First-principles data

formula, symmetry, system, lab value, method, remark, result
Mg4ZnS2Te2Se, Cm, -, -, MACE-MPA-0 (machine-learned potential), -, shear modulus (Hill average) 17.53 GPa; Young's modulus (Hill average) 46.53 GPa; highest zone-centre vibration of the computed cell 338.1 cm⁻¹; energy of mixing from Mg4ZnS2Se3 and Mg4ZnS2Te3 in the Imm2 structure -0.230 meV/atom; Poisson's ratio (Hill average) 0.327; longitudinal speed of sound in a polycrystal 4.482 km/s
MgZn2O3, I-4m2, "+2% biaxial strain in the (001) plane, other dimensions held", "MgZn2O3 (alloy, P63mc): band gap 3.99 eV (film, optical transmission)", HSE, -, calculated band gap 3.1 eV
Zr2TiNb6, Fmmm, -, -, r²SCAN, -, volume 19 Å³/atom
VFe3, Pm-3m, -0.5% uniaxial strain along [111], -, DFT-LDA, doubtful, magnetic moment 1.0 μB/atom
Rb2SBr4, I4/mmm, -, -, HSE, doubtful, hole mass (harmonic mean over directions) 6.826 m_e
A-lanthanum oxide, -, +0.75% uniaxial strain along [1-100], unstrained La2O3 (P-3m1): band gap 5.4 eV, HSE, -, calculated band gap 5.2 eV
Cs3Au2I, P4/mmm, -, -, GGA-PBEsol, -, lowest optical phonon at the zone centre (negative if imaginary) 28.30 cm⁻¹
Pd3Ag, C2/m, -, -, LDA (VWN), -, density of states within about 0.4 eV of the Fermi level 1.346 states/eV per atom
Sr2PdLiN, P4/mmm, -, -, HSE, -, shear modulus (Hill average) 31.93 GPa; Young's modulus (Hill average) 78.62 GPa; elastic constant C11 116.3 GPa; elastic constant C12 28.72 GPa; elastic constant C13 18.20 GPa; elastic constant C33 83.49 GPa
GeSi2, Imma, "-3% biaxial strain in the (001) plane, other dimensions held", -, r²SCAN, -, "energy relative to the unstrained cell 27.09 meV/atom; mean in-plane stress, positive in tension -7.270 GPa"
MgAl2Se4, I-42m, -, -, TM, -, calculated smallest direct gap 2.520 eV
MgZnCdO3, P1, -, -, r²SCAN, -, electron effective mass 0.24 m_e